{"formula": "Sc2InAl2N5", "sg": "#166", "case": "+4.5% shear, axes [11-20] and [1-100]", "xc": "DFT (PBE)", "mean distance to the nearest neighbour [Å]": 2.131, "shortest distance from N to its first shell of neighbours [Å]": 2.061, "longest distance from N to its first shell of neighbours [Å]": 2.321}
{"formula": "As", "case": "nanosheet", "xc": "DFT-LDA", "mean distance to the nearest neighbour [Å]": 2.444, "height between the outermost atoms [Å]": 2.394, "lattice constant a [Å]": 3.690, "lattice constant b [Å]": 4.316, "mean distance from the As site to its 3 nearest neighbours [Å]": 2.472}
{"formula": "WMoSeTe3", "sg": "#156", "case": "+0.75% shear, axes [11-20] and [1-100]", "xc": "rev-vdW-DF2", "mean distance to the nearest neighbour [Å]": 2.671, "shortest distance from Mo to its first shell of neighbours [Å]": 2.717, "longest distance from Mo to its first shell of neighbours [Å]": 2.725}
{"formula": "CoTi", "sg": "#221", "case": "constrained to the CoFe lattice", "xc": "DFT (PBE)", "mean distance to the nearest neighbour [Å]": 2.464, "mean distance from the Ti site to its 8 nearest neighbours [Å]": 2.464}
{"formula": "Sn2PbSi5", "sg": "#111", "case": "constrained to the Sn2GeSi5 lattice", "xc": "r2SCAN meta-GGA", "mean distance to the nearest neighbour [Å]": 2.419, "mean distance from the Pb site to its 4 nearest neighbours [Å]": 2.569}
{"formula": "Cu3Sn", "sg": "P63/mmc", "case": "-3% biaxial strain in the (0001) plane, other dimensions held", "xc": "DFT-LDA", "mean distance to the nearest neighbour [Å]": 2.531, "shortest distance from Cu to its first shell of neighbours [Å]": 2.497, "longest distance from Cu to its first shell of neighbours [Å]": 2.772}
{"formula": "L21 Ru2FeSn", "case": "+2.4% (001) biaxial strain, out-of-plane dimension fixed", "xc": "DFT (PBEsol)", "mean distance to the nearest neighbour [Å]": 2.705, "shortest distance from Ru to its first shell of neighbours [Å]": 2.705, "longest distance from Ru to its first shell of neighbours [Å]": 2.705}
{"formula": "CrNb2CN2", "sg": "Immm", "case": "+3.6% biaxial strain in the (001) plane, other dimensions held", "xc": "DFT (PBEsol)", "mean distance to the nearest neighbour [Å]": 2.155, "shortest distance from N to its first shell of neighbours [Å]": 2.146, "longest distance from N to its first shell of neighbours [Å]": 2.313}
{"formula": "EuBi2O4Cl", "sg": "P4/mmm", "case": "on the lattice of EuBi2O4Br", "xc": "DFT (PBE)", "mean distance to the nearest neighbour [Å]": 2.446, "mean distance from the Cl site to its 20 nearest neighbours [Å]": 3.720}
{"formula": "Li2NbVF6", "sg": "#146", "case": "+1.12% shear, axes [0001] and [11-20]", "xc": "DFT (PBEsol)", "remark": "doubtful", "mean distance to the nearest neighbour [Å]": 1.983, "shortest distance from Li to its first shell of neighbours [Å]": 1.936, "longest distance from Li to its first shell of neighbours [Å]": 2.113}
{"formula": "beta1-ZnPd", "xc": "DFT (PBE)", "mean distance to the nearest neighbour [Å]": 2.671, "lattice constant a [Å]": 2.899, "lattice constant c [Å]": 3.424, "mean distance from the Zn site to its 12 nearest neighbours [Å]": 2.747, "lab value": "a = 2.899, c = 3.346 Å (diffraction)"}
{"formula": "Ga2SeTe2", "sg": "#166", "case": "constrained to the Sb2SeTe2 lattice", "xc": "rev-vdW-DF2", "mean distance to the nearest neighbour [Å]": 2.828, "mean distance from the Ga site to its 6 nearest neighbours [Å]": 2.891}
{"formula": "L21 MnPd2Ge", "case": "+3% (001) biaxial strain, out-of-plane dimension fixed", "xc": "DFT (PBEsol)", "mean distance to the nearest neighbour [Å]": 2.704, "shortest distance from Pd to its first shell of neighbours [Å]": 2.704, "longest distance from Pd to its first shell of neighbours [Å]": 2.704}
{"formula": "LuPdGa2", "sg": "#65", "case": "constrained to the LaPdGa2 lattice", "xc": "DFT (PBE)", "mean distance to the nearest neighbour [Å]": 2.720, "mean distance from the Lu site to its 14 nearest neighbours [Å]": 3.358}
{"formula": "MoTe2", "case": "sheet, -0.5% biaxial strain in its plane", "xc": "DFT (PBEsol)", "mean distance to the nearest neighbour [Å]": 2.697, "height between the outermost atoms [Å]": 3.619, "shortest distance from Te to its first shell of neighbours [Å]": 2.697, "longest distance from Te to its first shell of neighbours [Å]": 2.697}
{"formula": "CeScSi-type GdTiGe", "case": "-3% (001) biaxial strain, out-of-plane dimension fixed", "xc": "DFT (PBEsol)", "mean distance to the nearest neighbour [Å]": 2.754, "shortest distance from Gd to its first shell of neighbours [Å]": 2.890, "longest distance from Gd to its first shell of neighbours [Å]": 3.529}
{"formula": "Mn6AuAlC2", "sg": "P4/mmm", "case": "on the lattice of Mn6CuAlC2", "xc": "DFT (PBEsol)", "mean distance to the nearest neighbour [Å]": 2.032, "mean distance from the Au site to its 12 nearest neighbours [Å]": 2.724}
{"formula": "SrCaHf2O6", "sg": "#225", "case": "constrained to the SrCaTi2O6 lattice", "xc": "DFT (PBEsol)", "mean distance to the nearest neighbour [Å]": 2.091, "mean distance from the Hf site to its 6 nearest neighbours [Å]": 1.931}
{"formula": "Ba2Bi2O2Se3", "sg": "#12", "case": "+1.5% uniaxial deformation along [010], cell otherwise fixed", "xc": "DFT (PBEsol)", "mean distance to the nearest neighbour [Å]": 2.496, "shortest distance from Ba to its first shell of neighbours [Å]": 2.607, "longest distance from Ba to its first shell of neighbours [Å]": 2.628}
{"formula": "Ge2ZrTiO8", "sg": "#3", "case": "+1.5% (001) biaxial strain, out-of-plane dimension fixed", "xc": "r2SCAN meta-GGA", "mean distance to the nearest neighbour [Å]": 1.935, "shortest distance from Ge to its first shell of neighbours [Å]": 1.898, "longest distance from Ge to its first shell of neighbours [Å]": 1.986}
{"formula": "InGaTe2", "sg": "I222", "case": "+2% uniaxial strain along [100], other dimensions held", "xc": "DFT (PBE)", "mean distance to the nearest neighbour [Å]": 2.919, "shortest distance from Ga to its first shell of neighbours [Å]": 2.695, "longest distance from Ga to its first shell of neighbours [Å]": 3.661}
{"formula": "W3MoS8", "case": "nanosheet, +2% in-plane uniaxial strain perpendicular to the shortest lattice vector, other dimensions fixed", "xc": "DFT (PBEsol)", "mean distance to the nearest neighbour [Å]": 2.399, "height between the outermost atoms [Å]": 3.109, "shortest distance from Mo to its first shell of neighbours [Å]": 2.400, "longest distance from Mo to its first shell of neighbours [Å]": 2.414}
{"formula": "GeSi3O8", "sg": "#71", "case": "-4.5% uniaxial deformation along [010], cell otherwise fixed", "xc": "DFT (PBEsol)", "mean distance to the nearest neighbour [Å]": 1.751, "shortest distance from Si to its first shell of neighbours [Å]": 1.718, "longest distance from Si to its first shell of neighbours [Å]": 1.857}
{"formula": "In2PAs", "sg": "#115", "case": "+3% shear, axes [110] and [001]", "xc": "DFT (PBEsol)", "mean distance to the nearest neighbour [Å]": 2.568, "shortest distance from As to its first shell of neighbours [Å]": 2.611, "longest distance from As to its first shell of neighbours [Å]": 2.628}
{"formula": "TaNi3", "sg": "#139", "case": "constrained to the TaPd3 lattice", "xc": "DFT (PBE)", "mean distance to the nearest neighbour [Å]": 2.778, "mean distance from the Ni site to its 12 nearest neighbours [Å]": 2.802}
{"formula": "TiSiC2", "sg": "P63mc", "case": "on the lattice of HfSiC2", "xc": "DFT (PBEsol)", "mean distance to the nearest neighbour [Å]": 2.004, "mean distance from the Ti site to its 4 nearest neighbours [Å]": 2.083}
{"formula": "lonsdaleite Si", "case": "-2.25% (0001) biaxial strain, out-of-plane dimension fixed", "xc": "DFT (PBEsol)", "mean distance to the nearest neighbour [Å]": 2.310, "shortest distance from Si to its first shell of neighbours [Å]": 2.310, "longest distance from Si to its first shell of neighbours [Å]": 2.344}
{"formula": "V3S4Se2", "sg": "#164", "case": "constrained to the Sn3S4Se2 lattice", "xc": "rVV10", "mean distance to the nearest neighbour [Å]": 2.508, "mean distance from the V site to its 6 nearest neighbours [Å]": 2.536}
{"formula": "InGaO3", "sg": "#8", "case": "+2% uniaxial deformation along [010], cell otherwise fixed", "xc": "DFT (PBE)", "mean distance to the nearest neighbour [Å]": 1.970, "shortest distance from O to its first shell of neighbours [Å]": 1.901, "longest distance from O to its first shell of neighbours [Å]": 2.256}
{"formula": "WO3", "sg": "#113", "case": "+2.4% (001) biaxial strain, out-of-plane dimension fixed", "xc": "r2SCAN meta-GGA", "mean distance to the nearest neighbour [Å]": 1.802, "shortest distance from O to its first shell of neighbours [Å]": 1.799, "longest distance from O to its first shell of neighbours [Å]": 2.109}
{"formula": "AuInO3", "sg": "#15", "case": "(010) plane strained biaxially by -1%", "xc": "DFT (PBE)", "remark": "doubtful", "mean distance to the nearest neighbour [Å]": 2.048}
{"formula": "CrFeCo2N4", "sg": "#8", "case": "-1.5% (001) biaxial strain, out-of-plane dimension fixed", "xc": "r2SCAN meta-GGA", "mean distance to the nearest neighbour [Å]": 1.786, "shortest distance from N to its first shell of neighbours [Å]": 1.745, "longest distance from N to its first shell of neighbours [Å]": 1.857}